Zr₂PdAl₃ intermetallic in R-3m, no. 166 by r²SCAN-L -> ΔH_f -0.70 eV atom⁻¹
CdHgIn₂F₁₀ (cadmium mercury indium fluoride) in P-1, no. 2, constrained to the ZnHgIn₂F₁₀ lattice by HSE06 -> calculated E_g^dir 4.247 eV
YZnGa₅ intermetallic in P4/mmm, no. 123 by HSE06 (remark: without LO-TO splitting) -> highest phonon wavenumber at q = 0 (without LO–TO splitting) 219 cm⁻¹
LuAlWO₆ (lutetium aluminum tungsten oxide) in P312, no. 149 by Hartree-Fock -> calculated E_g^dir 12.93 eV
HfTeH2 in R3m by PBEsol (remark: doubtful) -> static k value 35.1
Bi₃SbSe₄Te₂ in Cm, no. 8 by PET-OMAD-S+D3(BJ) (machine-learned potential) -> modulus of rigidity (Hill average) 19.67 GPa, Young's modulus E in the Hill approximation 51.64 GPa, highest phonon frequency at q = 0 for the cell used in the calculation 176.6 cm⁻¹, formation energy referenced to the R3m phases of Sb₂Se₂Te and Bi₂Se₂Te 2.628 meV atom⁻¹, Poisson's ratio (Hill) 0.313
In₂AlPAs₂ in P3m1, no. 156 by HSE06 -> calculated E_g^dir 1.294 eV
Si9C in R3m by SevenNet-l3i5 (machine-learned potential) -> bulk modulus B_0 94 GPa
AgAlSiS₄ in I-4, no. 82, +1% (001) biaxial strain, out-of-plane dimension fixed by r²SCAN+D4 -> calculated E_g^dir 3.521 eV
SnGe₆C in P3m1, no. 156 by PBEsol -> lowest optical phonon frequency at Γ (imaginary shown as negative) 39.89 cm⁻¹
CaAl₂Te₄ (calcium aluminum telluride) in I422, no. 97 by B1WC -> calculated E_g^dir 2.295 eV
SrSe (strontium selenide) in P6₃/mmc, no. 194 by PET-OMAD-S (machine-learned potential) -> V/N 30.1 A^3/atom; vs lab value: SrSe (Fm-3m): volume = 30.23 Å³/atom (diffraction)
B3P2Sb in P-4m2 by r2SCAN (remark: without LO-TO splitting) -> highest phonon wavenumber at q = 0 (without LO–TO splitting) 760 cm⁻¹
SrPdBr₆ (strontium palladium bromide) in R-3, no. 148 by N12 (remark: doubtful) -> static k value 10.6
Ca₄TaSbN₆ in C2, no. 5 by HSE06 -> ΔH_f -0.86 eV atom⁻¹
AuRhO2 in P63/mmc by LDA -> modulus of rigidity (Hill average) 47.10 GPa, Young's modulus E in the Hill approximation 131.6 GPa, C11 274.1 GPa, C12 145.6 GPa, C13 181.3 GPa